Calculated properties

1. Re2FeB2 (P4/mbm): SevenNet-0 (machine-learned potential) (remark: doubtful: it relaxed to a cell whose proportions differ from the given one's by over 8%) modulus of rigidity (Hill average) 88.09 GPa, Young's modulus (Voigt–Reuss–Hill average) 250.8 GPa, C11 670.4 GPa, C12 445.0 GPa, C13 487.8 GPa, C33 750.2 GPa
2. orthorhombic Ge2O8PbSi (Cmmm): MACE-MPA-0+D3(BJ) (machine-learned potential) modulus of rigidity (Hill average) 114.0 GPa, Young's modulus (Voigt–Reuss–Hill average) 287.8 GPa, Voigt-Reuss-Hill Poisson ratio ν_VRH 0.262, v_L (polycrystal) 7.158 km/s, transverse sound velocity v_t of the polycrystalline aggregate 4.067 km/s, Debye temperature from elastic constants 620.5 K
3. monoclinic AlNa5S2Se2 (P2_1): PET-OMat-S (machine-learned potential) modulus of rigidity (Hill average) 7.26 GPa, Young's modulus (Voigt–Reuss–Hill average) 19.59 GPa
4. cubic K2O6SbTa (Fm-3m): MACE-MPA-0 (machine-learned potential) modulus of rigidity (Hill average) 111.0 GPa, Young's modulus (Voigt–Reuss–Hill average) 267.5 GPa, C11 328.9 GPa, C12 62.58 GPa, C44 98.24 GPa, Voigt-Reuss-Hill Poisson ratio ν_VRH 0.205
5. hexagonal C2TaV (P-6m2): MACE-MPA-0 (machine-learned potential) modulus of rigidity (Hill average) 60.16 GPa, Young's modulus (Voigt–Reuss–Hill average) 164.6 GPa, Voigt-Reuss-Hill Poisson ratio ν_VRH 0.368
6. trigonal Ag3O9Sb2Ta (P-3m1): MACE-MPA-0+D3(BJ) (machine-learned potential) modulus of rigidity (Hill average) 84.81 GPa, Young's modulus (Voigt–Reuss–Hill average) 217.9 GPa, C11 278.5 GPa, C12 109.3 GPa, C13 122.2 GPa, C33 256.2 GPa
7. copper: DFT-PBEsol (remark: doubtful) modulus of rigidity (Hill average) 61.58 GPa, Young's modulus (Voigt–Reuss–Hill average) 165.3 GPa, C11 216.8 GPa, C12 153.9 GPa, C44 96.33 GPa, Voigt-Reuss-Hill Poisson ratio ν_VRH 0.342 [observed: shear modulus 48 GPa (fcc), Young's modulus 130 GPa (fcc), C11 170 GPa (fcc, single crystal, listed beside 0 K calculations), C12 121 GPa (single crystal, 300 K), C44 75.1 GPa (A1, single crystal, 298 K, adiabatic), Poisson's ratio 0.343 (rolled)]
8. elpasolite Cs2F6InNa: MACE-MPA-0 (machine-learned potential) modulus of rigidity (Hill average) 17.59 GPa, Young's modulus (Voigt–Reuss–Hill average) 44.55 GPa, C11 50.36 GPa, C12 22.39 GPa, C44 20.51 GPa, Voigt-Reuss-Hill Poisson ratio ν_VRH 0.266
9. rock-salt SnSe (Fm-3m): r2SCAN+rVV10 modulus of rigidity (Hill average) 32.81 GPa, Young's modulus (Voigt–Reuss–Hill average) 83.31 GPa, Voigt-Reuss-Hill Poisson ratio ν_VRH 0.270, v_L (polycrystal) 4.114 km/s, transverse sound velocity v_t of the polycrystalline aggregate 2.311 km/s, Debye temperature from elastic constants 256.1 K [observed: SnSe (Pnma): transverse speed of sound 1250 m/s, or 1.25 km/s (ultrasonic pulse echo), Debye temperature 189 K (polycrystal, calorimetric, T^3 term of the low-temperature heat capacity); SnSe (α, Pnma): shear modulus 16 GPa, Young's modulus 39 GPa, Poisson's ratio 0.22, longitudinal speed of sound 2717 m/s]
10. hexagonal C2CdSnTi4 (P-6m2): SevenNet-l3i5 (machine-learned potential) modulus of rigidity (Hill average) 56.03 GPa, Young's modulus (Voigt–Reuss–Hill average) 145.1 GPa, C11 209.7 GPa, C12 85.56 GPa, C13 65.58 GPa, C33 209.0 GPa
11. In2GaAlO6 (R3): SevenNet-0 (machine-learned potential) modulus of rigidity (Hill average) 67.86 GPa, Young's modulus (Voigt–Reuss–Hill average) 177.8 GPa, C11 296.8 GPa, C12 140.1 GPa, C13 89.24 GPa, C33 211.4 GPa
12. Ca2TiSnO6 (Pmm2): rigid-ion Morse (force field) (remark: doubtful: the cell is unstable against strain in DFT) modulus of rigidity (Hill average) 99.29 GPa, Young's modulus (Voigt–Reuss–Hill average) 248.5 GPa, Voigt-Reuss-Hill Poisson ratio ν_VRH 0.251, v_L (polycrystal) 8.002 km/s, transverse sound velocity v_t of the polycrystalline aggregate 4.611 km/s, Debye temperature from elastic constants 662.4 K
13. hexagonal Br2KPTi (P-6m2): PET-MAD-S 1.6 (machine-learned potential) modulus of rigidity (Hill average) 12.88 GPa, Young's modulus (Voigt–Reuss–Hill average) 34.99 GPa, C11 60.23 GPa, C12 52.39 GPa, C13 17.27 GPa, C33 78.40 GPa
14. tetragonal ordered PbTe0.5S0.5 (P4/mmm): rev-vdW-DF2 modulus of rigidity (Hill average) 26.02 GPa, Young's modulus (Voigt–Reuss–Hill average) 65.07 GPa, C11 77.69 GPa, C12 44.56 GPa, C13 8.35 GPa, C33 113.2 GPa
15. monoclinic GeMg6Se8Zn (C2/m): MACE-MPA-0 (machine-learned potential) modulus of rigidity (Hill average) 38.54 GPa, Young's modulus (Voigt–Reuss–Hill average) 95.94 GPa, Voigt-Reuss-Hill Poisson ratio ν_VRH 0.245, v_L (polycrystal) 5.023 km/s, transverse sound velocity v_t of the polycrystalline aggregate 2.921 km/s, Debye temperature from elastic constants 349.5 K
16. monoclinic Mo5N6Ta (Cm): PET-OMat-S (machine-learned potential) modulus of rigidity (Hill average) 152.9 GPa, Young's modulus (Voigt–Reuss–Hill average) 400.5 GPa
17. Al3AsSb2 (P3m1): PET-OMAD-S (machine-learned potential) modulus of rigidity (Hill average) 29.40 GPa, Young's modulus (Voigt–Reuss–Hill average) 74.88 GPa, C11 96.04 GPa, C12 38.57 GPa, C13 27.99 GPa, C33 115.0 GPa
18. gallium(III) antimonide, in the unit cell of InSb: DFT-r2SCAN modulus of rigidity (Hill average) 24.02 GPa, Young's modulus (Voigt–Reuss–Hill average) 48.76 GPa, C11 43.39 GPa, C12 3.44 GPa, C44 27.17 GPa, Voigt-Reuss-Hill Poisson ratio ν_VRH 0.015 [observed: unstrained GaSb (cubic, F-43m): Young's modulus 76 GPa (298 K); unstrained GaSb (phase not stated): shear modulus 34.2 GPa (isotropic average); unstrained GaSb (sphalerite, F-43m): Poisson's ratio 0.3]
19. rhombohedral Al2NP (R3m): BLYP modulus of rigidity (Hill average) 56.79 GPa, Young's modulus (Voigt–Reuss–Hill average) 142.8 GPa, C11 166.2 GPa, C12 63.07 GPa, C13 45.10 GPa, C33 251.6 GPa
20. rhombohedral ordered In0.5Ga0.5Se (R3m): PET-OMat-S+D3(BJ) (machine-learned potential) modulus of rigidity (Hill average) 16.13 GPa, Young's modulus (Voigt–Reuss–Hill average) 40.91 GPa, C11 74.24 GPa, C12 24.25 GPa, C13 12.21 GPa, C33 37.89 GPa
21. orthorhombic ordered Si0.5Ge0.5 (Pmma): DFT-PBEsol modulus of rigidity (Hill average) 56.39 GPa, Young's modulus (Voigt–Reuss–Hill average) 137.5 GPa, Voigt-Reuss-Hill Poisson ratio ν_VRH 0.219, theoretical Vickers hardness (H_v, empirical model) 8.515 GPa, v_L (polycrystal) 6.316 km/s
22. Ga4TeSe2S (P3m1): PET-MAD-S 1.6+D3(BJ) (machine-learned potential) modulus of rigidity (Hill average) 18.17 GPa, Young's modulus (Voigt–Reuss–Hill average) 45.52 GPa, C11 93.90 GPa, C12 25.13 GPa, C13 11.96 GPa, C33 32.01 GPa
23. trigonal Au5CuSn6 (P-3m1): PET-OMat-S (machine-learned potential) modulus of rigidity (Hill average) 21.95 GPa, Young's modulus (Voigt–Reuss–Hill average) 59.65 GPa, C11 92.26 GPa, C12 59.06 GPa, C13 51.72 GPa, C33 127.0 GPa
24. orthorhombic CoNiOsSi6 (Imm2): MACE-MPA-0 (machine-learned potential) modulus of rigidity (Hill average) 31.06 GPa, Young's modulus (Voigt–Reuss–Hill average) 87.83 GPa